Simulation summary

Crystal & Space group & Case & Functional & Atomic volume [Å³ per atom] & observed \\
\hline
Rh & - & - & rev-vdW-DF2 & 14.0 & volume = 13.75 Å³/atom (diffraction) \\
PdIn & Pm-3m & - & r²SCAN & 17.4 & - \\
MgZn2S2Se & I-4m2, tetragonal & - & PBEsol & 21.4 & - \\
rock-salt NbC & - & at 2 GPa & MEAM (force field) & 11.8 & NbC (Fm-3m) at ambient pressure: volume = 11.16 Å³/atom (diffraction) \\
Ga2AlN3 & I-4m2, tetragonal & -1% biaxial strain in the (001) plane & PBEsol & 11.0 & - \\
delta-TiH2 & Fm-3m, cubic & -3% biaxial strain in the (001) plane & MACE-MPA-0 (machine-learned potential) & 6.9 & unstrained TiH2 (Fm-3m): volume = 7.25 Å³/atom (diffraction) \\
WSiC2 & P63mc & - & PBEsol & 11.5 & - \\
rhombohedral Bi & R-3m & - & RPBE & 38.9 & volume = 34.99 Å³/atom (4 K, diffraction) \\
alpha-Ti & P63/mmc & at 4.5 GPa & optB88-vdW & 16.4 & Ti (P63/mmc) at ambient pressure: volume = 17.66 Å³/atom (diffraction) \\
HfSiC2 & P-4m2 & - & PBE & 13.1 & - \\
MgZnO2 & P3m1 & +3% uniaxial strain along [0001] & PBEsol & 12.0 & - \\
ordered Sn0.25Si0.75O2 & Immm, orthorhombic & - & rigid-ion Morse (force field) & 9.3 & - \\
B2 MgAg & Pm-3m & +2.4% biaxial strain in the (110) plane & optB88-vdW & 18.9 & unstrained MgAg (Pm-3m): volume = 16.85 Å³/atom (diffraction) \\
B2NP & P3m1, trigonal & +1.6% uniaxial strain along [1-100] & GFN1-xTB (tight binding) & 9.1 & - \\
KLiTe & P4/nmm & -1% uniaxial strain along [001] & vdW-DF-cx & 29.6 & unstrained KLiTe (P4/nmm): volume = 30.12 Å³/atom (diffraction) \\
fluorite-type CoSi2 & - & - & PBE & 12.8 & volume = 12.87 Å³/atom (diffraction) \\